{"compound": "cubic K₂MnF₆", "method": "DFT (PBEsol)", "cell volume per atom [Å^3/atom]": 15.0}
{"compound": "CdInGe", "space_group": "#216", "method": "revPBE", "electronic DOS in a window of about ±0.2 eV centered on the Fermi energy [states/eV per atom]": 0.566, "average Fermi velocity [10⁵ m/s]": 8.510}
{"compound": "tetragonal SnF₂", "method": "DFT (PBEsol)", "cell volume per atom [Å^3/atom]": 17.4, "experiment": "SnF2 (P212121): volume 18.11 Å³/atom (diffraction)"}
{"compound": "NbFe₃", "space_group": "#225", "method": "DFT (PBEsol)", "wavenumber of the lowest-lying optical phonon at the Brillouin zone centre (negative if imaginary) [1/cm]": 234.3}
{"compound": "Si2N2O", "space_group": "Cmc21", "system": "+1% uniaxial strain along [100]", "method": "DFT-LDA", "cell volume per atom [Å^3/atom]": 11.9, "experiment": "unstrained Si2N2O (Cmc21): volume 11.81 Å³/atom (diffraction)"}
{"compound": "TaW4CN4", "space_group": "P-6m2", "method": "DFT (PBEsol)", "electronic DOS in a window of about ±0.2 eV centered on the Fermi energy [states/eV per atom]": 0.376}
{"compound": "TiNbCo4Al2", "space_group": "P-4m2", "system": "+1% biaxial strain in the (001) plane", "method": "DFT (PBEsol)", "remark": "doubtful: the average over energy may be far from the value at the Fermi level itself, and can even change the other way", "electronic DOS in a window of about ±0.2 eV centered on the Fermi energy [states/eV per atom]": 0.903}
{"compound": "GaTaAs₂Br₂", "space_group": "#6", "method": "PBE+D3(BJ)", "remark": "doubtful", "electron effective mass [m0]": 0.89}
{"compound": "β-Sn₃N₄", "method": "r²SCAN+D3(BJ)", "electron effective mass [m0]": 0.11}
{"compound": "ordered Ga₀.₈Al₀.₂P", "space_group": "#82", "method": "PET-MAD-S 1.6+D3(BJ) (machine-learned potential)", "remark": "without LO-TO splitting", "highest optical phonon frequency at Γ [1/cm]": 433}
{"compound": "MgCd₃S₂Te₂", "space_group": "#156", "method": "DFT (PBEsol)", "remark": "doubtful: it includes the strain energy of another functional's geometry", "E_form [eV atom⁻¹]": -0.64}
{"compound": "Sc₆SSe₄Te₄", "system": "two-dimensional (2D) nanosheet", "method": "DFT (PBEsol)", "remark": "doubtful", "electron affinity χ [eV]": 5.08}